| Crystal | Symmetry | Case | lab value | Functional | Remark | Result |
|---|---|---|---|---|---|---|
| monoclinic ordered Na0.5Li0.5YSe2 | Cm | - | - | GGA-PBEsol | - | orientationally averaged effective hole mass (harmonic average) 0.378 m_0 |
| MgSn2O3 | - | ultrathin sheet, uniaxially strained by +2% along a shortest lattice vector | - | HSE06@PBE | - | calculated energy gap 3.2 eV |
| orthorhombic CuGaAl | Pmmm | - | - | PET-OMAD-S (machine-learned potential) | - | modulus of rigidity (Hill average) 35.78 GPa; Young's modulus E in the Hill approximation 94.47 GPa; ν_H 0.320; polycrystalline longitudinal elastic wave velocity v_l 4.926 km/s; polycrystalline transverse sound velocity 2.533 km/s; θ_D^el 335.8 K |
| HfSi4C4Sn | R3m | - | - | PET-MAD-S 1.6 (machine-learned potential) | doubtful: it includes the strain energy of another functional's geometry | enthalpy of formation -0.1 eV per atom |
| tetragonal Pb2TiSnO6 | I4/m | under 8 GPa | - | GGA-PBE | - | calculated lowest direct bandgap 2.367 eV |
| chalcopyrite copper aluminum telluride | - | - | - | PET-OMAD-S (machine-learned potential) | - | atomic volume 27 Å³/atom |
| tetragonal WMoC | I-4m2 | ε_[110] = +1.6%, uniaxial | - | GGA-PBEsol | - | calculated energy gap 0.0 eV |
| rhombohedral ordered ZnS0.8Te0.2 | R-3m | - | - | GGA-PBEsol | - | atomic volume 17 Å³/atom |
| trigonal Pb2SnSe3 | P-3m1 | - | - | GGA-PBEsol | - | enthalpy of formation -0.6 eV per atom |
| tetragonal potassium tetrachloropalladate | P4/mmm | - | refractive index 1.522 (least principal value) | GGA-PBEsol | - | wavenumber of the lowest-lying optical phonon at the Brillouin zone centre (negative if imaginary) 77.74 cm-1; direction-averaged optical dielectric constant 2.820; zero-frequency electronic refractive index (directional average) 1.679 |
| monoclinic AgGaSSe | Pc | P1-ordered, unlike-pair fraction 50% | - | AM05 | - | average electron effective mass 0.08 m_0 |
| tetragonal ordered Hf0.25Zr0.75Se2 | P-4m2 | - | - | GGA-PBEsol | - | calculated energy gap 0.3 eV |
| rhombohedral ordered InTe0.5Se0.5 | R3m | - | - | PBE+D4 | - | bulk modulus B_0 26 GPa |
| trigonal ordered In0.5Sc0.5N | P3m1 | - | - | rev-vdW-DF2 | - | atomic volume 15 Å³/atom |
| orthorhombic CrMnO3F2 | Cmcm | - | - | PBE+U | - | atomic volume 13 Å³/atom |
| tetragonal Ga2AlPAs2 | I-4m2 | ε_biax = -3.6% in the (100) plane, all other strains zero | - | r2SCAN+D3(BJ) | - | orientationally averaged effective hole mass (harmonic average) 0.239 m_0; E(ε) − E(0) 39.04 meV per atom; ⟨σ_∥⟩ (tension positive) -8.505 GPa |
| orthorhombic WTiC | Pna2_1 | (001)-plane biaxial strain: +1.5% | - | GGA-PBEsol | - | near-Fermi-level density of states (DOS, window half-width ≈ 0.4 eV) 0.458 states/eV per atom |
| ScNbCS | R3m | -2.4% uniaxial strain along [0001] | - | GGA-PBEsol | - | near-Fermi-level density of states (DOS, window half-width ≈ 0.2 eV) 0.298 states/eV per atom; ⟨v_F⟩ 3.517 10⁵ m/s; E(ε) − E(0) 6.379 meV per atom; uniaxial stress (tension positive) -5.564 GPa |
| orthorhombic SnSi2Ge3 | Imm2 | - | - | GFN1-xTB (tight binding) | - | modulus of rigidity (Hill average) 33.68 GPa; Young's modulus E in the Hill approximation 87.86 GPa; ν_H 0.304; empirically predicted hardness H_V 5.086 GPa; polycrystalline longitudinal elastic wave velocity v_l 5.187 km/s; polycrystalline transverse sound velocity 2.751 km/s |
| CuPt-ordered In0.5Ga0.5As | - | (0001)-plane biaxial strain: +2% | In0.5Ga0.5As (alloy): band gap 0.8 eV (polycrystal, 100 K, direct, n = 5e16 to 2.5e18 cm-3, photoconductivity) | PBE+D3(BJ) | doubtful: the gap is so narrow that the bands may be crossed or inverted | calculated energy gap 0.1 eV |
| tetragonal MnFeNi6 | P4/mmm | (001)-plane biaxial strain: +0.8% | - | PET-OMat-S (machine-learned potential) | - | E(ε) − E(0) 0.979 meV per atom; ⟨σ_∥⟩ (tension positive) 1.729 GPa |
| rhombohedral CdGeTi2O6 | R3 | - | - | GGA-PBE | - | c33 109.1 GPa; c44 16.72 GPa; ν_H 0.369; polycrystalline longitudinal elastic wave velocity v_l 5.465 km/s; polycrystalline transverse sound velocity 2.487 km/s; θ_D^el 359.1 K |
| rocksalt germanium carbide | - | ε_biax = +3% in the (001) plane, all other strains zero | - | GFN1-xTB (tight binding) | - | calculated energy gap 0.0 eV |
| B1 hafnium mononitride | - | - | volume 11.53 Å³/atom (diffraction) | DFT-LDA | - | atomic volume 11 Å³/atom |
| orthorhombic CoCuGaSb | Pmc2_1 | (001)-plane biaxial strain: -2% | - | SevenNet-l3i5 (machine-learned potential) | - | E(ε) − E(0) 1.647 meV per atom; ⟨σ_∥⟩ (tension positive) -0.955 GPa |
| monoclinic V2TaWC4 | C2/m | - | - | LDA (VWN) | - | near-Fermi-level density of states (DOS, window half-width ≈ 0.2 eV) 0.442 states/eV per atom |
| Cd2ZnS2Se | Cm | - | - | DFT-LDA | - | calculated energy gap 0.9 eV |
| monoclinic ordered Hf0.5Zr0.5GeO4 | P2 | - | - | r²SCAN | - | calculated density 6.999 g cm⁻³; mean nearest-neighbor separation 1.914 angstrom; lattice parameter along the a axis 4.648 angstrom; unit cell dimension b 5.512 angstrom; cell parameter along the c axis 5.028 angstrom; conventional unit-cell parameter β 90.58 deg |
| rhombohedral NiCu3 | R-3m | (0001)-plane biaxial strain: +2% | - | GGA-PBEsol | - | perpendicular strain ε_⊥ along the (0001) normal -1.435 % |
| matlockite-type CaFI | - | - | - | GGA-PBE | - | average electron effective mass 0.67 m_0 |
| double perovskite BYNO | - | (111)-plane biaxial strain: -2% | - | DFT-LDA | - | orientationally averaged effective hole mass (harmonic average) 1.405 m_0 |
| monoclinic Pb2LaNbO6 | C2/m | (010)-plane biaxial strain: +0.5% | - | GGA-PBE | - | maximum first-shell bond length around lead 2.565 angstrom; perpendicular strain ε_⊥ along the (010) normal -0.386 % |